First-principles data

formula & symmetry & case & theory & remark & result & experimental value \\
\hline
MnNaSb & P4/nmm, tetragonal & uniaxially strained by -1.5% along [100], zero transverse strain & r²SCAN+rVV10 & - & largest atomic spin magnetic moment 4.441 μ_B & unstrained MnNaSb (PbFCl type, P4/nmm): ordered moment 4.08 μB (for Mn, extrapolated to 0 K) \\
Al$_3$InAsSb$_3$ & R3m, rhombohedral & - & DFT-PBEsol & without LO-TO splitting & highest phonon wavenumber at q = 0 (without LO–TO splitting) 347 cm-1 & - \\
AuCaGe & P6$_3$/mmc, hexagonal & same cell size and shape as CaPtGe & r²SCAN+SOC & - & density of electronic states g(E) within roughly 0.2 eV on either side of the Fermi level 0.686 states/eV per atom & - \\
CdMgSTe & P3m1, trigonal & - & DFT-HSE06 & - & calculated E$_g$ (direct) 1.577 eV & - \\
zinc-blende ZnTe & - & uniaxial strain ε = -1.2% along [110] & Stillinger-Weber (force field) & - & V/N 28.3 Å3/atom & unstrained ZnTe (F-43m): volume 28.22 Å³/atom (diffraction) \\
Zr$_2$Cd$_3$Cs$_2$S$_8$ & P$\bar{1}$, triclinic & - & r²SCAN+rVV10 & - & calculated E$_g$ (direct) 2.989 eV & - \\
Sc$_2$Se$_3$ & Immm, orthorhombic & - & DFT-r2SCAN & - & Debye temperature (elastic) 319.0 K & - \\
Zn$_2$Pt$_2$Ba & I4/mmm, tetragonal & - & PET-OMAD-S (machine-learned potential) & - & lowest zone-center optical phonon frequency (negative if imaginary) 65.92 cm-1 & - \\
Hf$_3$ScO$_2$S$_2$ & P3m1, trigonal & - & SevenNet-0 (machine-learned potential) & doubtful: it relaxed to a cell whose proportions differ from the given one's by over 8% & lowest zone-center optical phonon frequency (negative if imaginary) 49.26 cm-1 & - \\
MoAu5 & Cmmm & - & DFT-PBEsol & not the ground state & isotropic aggregate V$_P$ 3.532 km s⁻¹; S-wave velocity of the polycrystalline material 1.412 km s⁻¹; Debye temperature (elastic) 185.7 K & - \\
RhV & Pmma, orthorhombic & - & DFT-PBEsol & doubtful & lowest zone-center optical phonon frequency (negative if imaginary) 75.80 cm-1 & - \\
HfZnO$_3$ & R3c, rhombohedral & - & DFT-r2SCAN & - & lowest zone-center optical phonon frequency (negative if imaginary) 80.45 cm-1; average electronic part of the relative permittivity 4.383; isotropically averaged refractive index n(λ → ∞) 2.094; birefringence (n$_e$ − n$_o$) -0.031 & - \\
MgCaBa$_2$N$_8$ & C2, monoclinic & - & DFT-HSE06 & - & V/N 16.4 Å3/atom & - \\
Hf$_4$AlN$_4$ & I4/m, tetragonal & - & DFT-r2SCAN & - & unit cell dimension a 6.996 Å; unit-cell edge length c 4.509 Å; density ρ 11.99 g/cm3; average nearest-neighbour interatomic distance 2.158 Å; distance from aluminum to the closest atom in its first coordination shell 2.133 Å; maximum first-shell Al–neighbour separation r$_{max}$ 2.133 Å & - \\
GaB$_2$As$_2$Sb & P3m1, trigonal & - & DFT-HSE06 & - & formation energy per atom 0.05 eV per atom & - \\
TaAuAl & P-62m & - & SevenNet-0 (machine-learned potential) & - & lowest zone-center optical phonon frequency (negative if imaginary) 25.42 cm-1 & - \\